r²SCAN run on Cd6SSe2Te3 in P3m1 (remark: doubtful) finished: average volume per atom = 31.4 Å³ per atom
GGA-PBEsol run on SnGe2Si3N8 in #12 finished: average volume per atom = 9.6 Å³ per atom
GGA-PBEsol run on Pt3Pd3GeSi2 in #38, -1.2% isotropic strain within the (001) plane finished: average volume per atom = 14.4 Å³ per atom
DFT-LDA run on Na4Br3Cl in Pm-3m, +1% biaxial strain in the (001) plane finished: average volume per atom = 23.7 Å³ per atom
GGA-PBEsol run on C15 Laves phase BaPd2, +0.8% isotropic strain within the (001) plane finished: average volume per atom = 21.0 Å³ per atom
SevenNet-0+D3(BJ) (machine-learned potential) run on Ta2SbVO10 in #6, pressure: 20 GPa finished: average volume per atom = 10.9 Å³ per atom
PET-OMat-S (machine-learned potential) run on TaW3Mo2N6 in #156, -0.8% isotropic strain within the (0001) plane finished: average volume per atom = 10.3 Å³ per atom
GGA-PBE run on SnSi2 in #139 finished: average volume per atom = 19.8 Å³ per atom
GGA-PBEsol run on K2BiSbO6 in #146, -4.5% isotropic strain within the (10-10) plane finished: average volume per atom = 15.6 Å³ per atom
GGA-PBEsol run on PbSiGe2 in #156, -2% isotropic strain within the (11-20) plane finished: average volume per atom = 25.4 Å³ per atom
PET-OMat-S (machine-learned potential) run on kesterite-type copper zinc tin sulfide, +0.5% strain applied along the [001] axis finished: average volume per atom = 20.4 Å³ per atom; vs expt.: unstrained Cu2ZnSnS4 (I-4): volume 20.02 Å³/atom (293 K, diffraction)
PBE+D3 run on HgAl5 in #10 finished: average volume per atom = 17.4 Å³ per atom
GGA-PBEsol run on AuCuSn2 in Pmma finished: average volume per atom = 20.5 Å³ per atom
MACE-MPA-0 (machine-learned potential) run on ZrMoN2 in #194, pressure: 4 GPa finished: average volume per atom = 11.2 Å³ per atom
GGA-PBEsol run on Li3NbS4 in P-43m finished: average volume per atom = 27.2 Å³ per atom
GGA-PBE run on half-Heusler LiZnAs in F-43m finished: average volume per atom = 17.8 Å³ per atom